Computed values

With PBE, we obtain for Ti3Pb (P63/mmc) (on the lattice of Ti3Sn) a calculated band gap of 0.00 eV. With PBEsol, we obtain for SrCaZrTiO6 (#216) a calculated band gap of 2.41 eV. With PBE, we obtain for GeSnPCl (#160) a calculated band gap of 0.00 eV. With PBE, we obtain for SnSi5C6 (P3m1) (+2.4% biaxial strain in the (0001) plane) a calculated band gap of 1.12 eV. With HSE06@PBE, we obtain for CdZnGa4O8 (#216) (+1.2% uniaxial deformation along [110]) a calculated band gap of 3.55 eV. Calculations on In3P2As (#156) with HSE03 yield a calculated band gap of 0.58 eV. With GW (G0W0 from PBE), we obtain for CaZnO2 (#156) a calculated band gap of 3.00 eV. With HSE06, we obtain for Ga3AlP3As (P3m1) a calculated band gap of 1.78 eV. In the lab, SiO2 (quartz, P3121) at ambient pressure shows a band gap of 9.0 eV (approximate). With PBEsol, we obtain for pyrite-type SiO2 (#205) (pressurized to 8 GPa) a calculated band gap of 4.41 eV. With HSE06@PBE, we obtain for Ga4TeSe2S (#156) (ordered, space group P3m1, 25% unlike pairs) a calculated band gap of 1.22 eV. As measured, SrS (Fm-3m) has a band gap of 4.32 eV (an indirect gap, at an unstated temperature). With GLLB-SC, we obtain for B1 SrS a calculated band gap of 5.01 eV. With r²SCAN, we obtain for Ba2YCu3O8 (#123) ((100) in-plane biaxial strain of +1.5%, no out-of-plane cell relaxation) a calculated band gap of 0.00 eV. Measurements on RuS2 (Pa-3) find a band gap of 1.3 eV. Calculations on pyrite-type RuS2 (Pa-3) with HSE06@PBE yield a calculated band gap of 1.52 eV. Calculations on elpasolite Cs2KInF6 (#225) (+4.5% [110]/[001] shear strain) with HSE06@PBE yield a calculated band gap of 7.59 eV. Experiment gives unstrained AlN (wurtzite, P63mc) a band gap of 6.2 eV (300 K, direct). With PBE, we obtain for wurtzite AlN (P63mc) (on the lattice of GaN) a calculated band gap of 3.54 eV. Calculations on TiSiO4 (F-43m) (+2.4% shear strain between [110] and [001]) with HSE06 yield a calculated band gap of 5.67 eV. With GLLB-SC, we obtain for ZrSiC2 (#156) (in the TiSiC2 lattice) a calculated band gap of 1.77 eV. Calculations on WMoTe4 (#187) (pressurized to 4 GPa) with HSE06 yield a calculated band gap of 0.85 eV. As measured, unstrained AlCu (C2/m) has a band gap of 0 eV (metallic, no gap). Calculations on eta2-AlCu (+0.8% uniaxial deformation along [100]) with PBEsol yield a calculated band gap of 0.00 eV. Calculations on ScB3N4 (#44) (pressurized to 3 GPa) with LAK yield a calculated band gap of 0.00 eV. Experimentally, GaSb (phase not stated) has a band gap of 0.7 eV (direct, Γ15v-Γ1c transition). Calculations on GaSb (#71) with r²SCAN yield a calculated band gap of 0.00 eV. As measured, unstrained Sn (α, Fd-3m) has a band gap of 0.0 eV (300 K). Calculations on alpha-Sn (+0.8% uniaxial deformation along [001]) with PBE yield a calculated band gap of 0.00 eV. With HSE06@PBE, we obtain for Sr3Hf2SnO9 (#164) (+1.6% isotropic strain within the (0001) plane) a calculated band gap of 5.83 eV. Calculations on spinel CdRh2O4 with LDA yield a calculated band gap of 0.67 eV. Calculations on MgZnSn2O6 (#146) (+2.4% isotropic strain within the (0001) plane) with HSE06@PBE yield a calculated band gap of 3.42 eV. Calculations on Fe3Co3Pb2C2 (#115) with PBEsol yield a calculated band gap of 0.00 eV. Calculations on CuAl2-type FeSn2 (AFM stacking of FM (110) layers) with WC yield a calculated band gap of 0.00 eV. Calculations on a sheet of SnO with WC yield a calculated band gap of 2.96 eV. With PBE, we obtain for ε-CoSi (pressurized to 12 GPa) a calculated band gap of 0.00 eV. With HSE06@PBE, we obtain for HfSn3S8 (#166) (-1% uniaxial deformation along [1-100]) (remark: doubtful: the k-points may have missed a band edge, or a crossing of bands) a calculated band gap of 1.50 eV. When Al0.5In0.5N (alloy, wurtzite, P63mc) is measured, the optical gap is 2.56 eV (film, sputtered on sapphire, degenerate n-type 10^20-10^21 cm-3, Burstein-Moss shifted). With HSE06@PBE, we obtain for AlInN2 (#38) a calculated band gap of 1.14 eV. With rev-vdW-DF2, we obtain for FeCl2 (#12) (+0.5% uniaxial deformation along [010]) (remark: not the ground state) a calculated band gap of 0.00 eV.